First-principles data

With r²SCAN, we obtain for orthorhombic ZnGeN2 (No. 33) (under biaxial strain of +2.25% in the (001) plane) a volume per atom of 11.7 Å^3/atom. As measured, unstrained ZnGeN2 (Pna21) has a volume of 11.40 Å³/atom (diffraction).
With vdW-DF-cx, we obtain for gamma''-Ni3Nb (+1% axial strain in the [110] direction) a volume per atom of 12.0 Å^3/atom. Experimentally, unstrained Ni3Nb (I4/mmm) has a volume of 12.14 Å³/atom (diffraction).
Calculations on AuMgCsSe2 (No. 13) with r²SCAN+D3(BJ)+SOC yield a volume per atom of 29.1 Å^3/atom.
Calculations on ZnSiO3 (No. 2) with optB88-vdW yield a volume per atom of 12.6 Å^3/atom. When ZnSiO3 (C2/c) is measured, the volume is 11.05 Å³/atom (diffraction).
Calculations on Ta4CN (No. 164) with BEEF-vdW yield a volume per atom of 13.8 Å^3/atom.
Calculations on PtSnTiSe6 (No. 156) (under biaxial strain of +3.6% in the (0001) plane) with SCAN+rVV10 yield a volume per atom of 24.0 Å^3/atom.
Calculations on InAgSe2 (No. 166) (-0.75% axial strain in the [1-100] direction) with r²SCAN yield a volume per atom of 22.5 Å^3/atom. In the lab, unstrained InAgSe2 (I-42d) shows a volume of 27.00 Å³/atom (diffraction).
With HISS, we obtain for Co5W (No. 189) (remark: doubtful: the cell isn't fully relaxed) a volume per atom of 13.1 Å^3/atom.
With r²SCAN+D3(BJ), we obtain for Al6P2AsSb3 (No. 156) (under biaxial strain of -1.5% in the (11-20) plane) a volume per atom of 24.4 Å^3/atom.
With optB86b-vdW, we obtain for Ga2AgTi (No. 123) a volume per atom of 15.9 Å^3/atom.
Calculations on Ta2Si (I4/mcm) (+1.2% biaxial strain in the (110) plane) with r²SCAN yield a volume per atom of 16.3 Å^3/atom.
With PET-OMat-S (machine-learned potential), we obtain for GaAlBaSiSe6 (No. 1) a volume per atom of 27.9 Å^3/atom.
With HSE06, we obtain for β-Co2As2O7 (C2/m) (at 15 GPa) (remark: doubtful: the cells may be in different spin or electronic states, so their differences needn't come from the stated change) a volume per atom of 10.7 Å^3/atom. In the lab, Co2As2O7 (P-1) at ambient pressure shows a volume of 11.81 Å³/atom (295 K, diffraction).
With B1WC, we obtain for Cs3SeO4H (No. 215) a volume per atom of 24.7 Å^3/atom.
With PBEsol, we obtain for Ba2CuO3 (Immm) (-1.5% biaxial strain in the (001) plane) a volume per atom of 16.2 Å^3/atom.
With PBEsol, we obtain for Cu7Ir (No. 225) a volume per atom of 11.8 Å^3/atom.
Calculations on ordered Hg0.75Zn0.25S (No. 215) with r²SCAN yield a volume per atom of 24.2 Å^3/atom.
With PET-OMAD-S (machine-learned potential), we obtain for ordered CdSe0.5Te0.5 (No. 156) a volume per atom of 31.1 Å^3/atom.
Calculations on BiTi2Sc2Sb (No. 107) with PBEsol yield a volume per atom of 20.8 Å^3/atom.
With rVV10, we obtain for PtZrS3Se (No. 8) a volume per atom of 22.1 Å^3/atom.
With HSE06, we obtain for Ni4Co4AsP3 (No. 107) (P = 2.5 GPa) a volume per atom of 11.0 Å^3/atom.
Calculations on ordered Sn0.125Si0.875 (No. 160) (under biaxial strain of -3% in the (0001) plane) with r²SCAN yield a volume per atom of 20.8 Å^3/atom.
Calculations on B2 AlNi with r²SCAN+rVV10 yield a volume per atom of 11.7 Å^3/atom. In the lab, it shows a volume of 11.96 Å³/atom (diffraction).
Calculations on SnPbTe2 (No. 59) with PBEsol yield a volume per atom of 32.3 Å^3/atom.
Calculations on GaAlCu4S6 (No. 8) with r²SCAN+D4 yield a volume per atom of 17.9 Å^3/atom.
Calculations on VAlO4 (No. 216) (under biaxial strain of -1% in the (001) plane) with MS2 yield a volume per atom of 21.1 Å^3/atom.
Calculations on Si4CGe3 (Amm2) (at 6 GPa) with r²SCAN yield a volume per atom of 17.4 Å^3/atom.
With PBEsol, we obtain for Hf2GePtS8 (C2/m) a volume per atom of 20.7 Å^3/atom.
Calculations on Ta2Ni2Sn (Cmmm) with HISS yield a volume per atom of 15.2 Å^3/atom.
With TM, we obtain for In2Hf (No. 123) a volume per atom of 22.7 Å^3/atom.
With r²SCAN+rVV10, we obtain for AgCuAl2 (Pmm2) a volume per atom of 14.6 Å^3/atom.
Calculations on SnHgCu2S4 (No. 121) with BEEF-vdW yield a volume per atom of 22.6 Å^3/atom.